{"formula": "2H-NbS2", "sg": "P63/mmc", "xc": "PBE+D3(BJ)", "a [angstrom]": 3.303, "c lattice constant [angstrom]": 11.89, "volumetric mass density [g/cm³]": 4.641, "mean NN distance [angstrom]": 2.465, "mean layer spacing [angstrom]": 5.947, "observed": "a = 3.33, c = 11.95 Å (X-ray diffraction), density 4.41 g/cm³ (hexagonal)"}
{"formula": "cubic CsPbBr₃", "xc": "DFT (r2SCAN)", "a [angstrom]": 5.944, "volumetric mass density [g/cm³]": 4.585, "mean NN distance [angstrom]": 3.218, "mean Br–neighbor distance (2 nearest neighbors) [angstrom]": 2.972, "observed": "a = 5.874 Å (cubic perovskite); CsPbBr3 (orthorhombic, Pnma): density 4.86 g/cm³"}
{"formula": "wurtzite CdTe", "case": "point defect Br_Te, substituted fraction x = 1/18", "xc": "DFT (PBE)", "a [angstrom]": 4.706, "c lattice constant [angstrom]": 7.632, "mean dopant–neighbour distance over the 4 closest atoms [angstrom]": 2.999, "per-atom volume change ΔV/V_0 [%]": 0.921}
{"formula": "LaYTa₂O₈", "sg": "P2", "case": "point defect W_Ta (site 1 of 2), substituted fraction x = 1/4", "xc": "DFT (PBEsol)", "a [angstrom]": 5.189, "b [angstrom]": 5.539, "c lattice constant [angstrom]": 5.388, "mean dopant–neighbour distance over the 6 closest atoms [angstrom]": 2.009, "per-atom volume change ΔV/V_0 [%]": -0.251}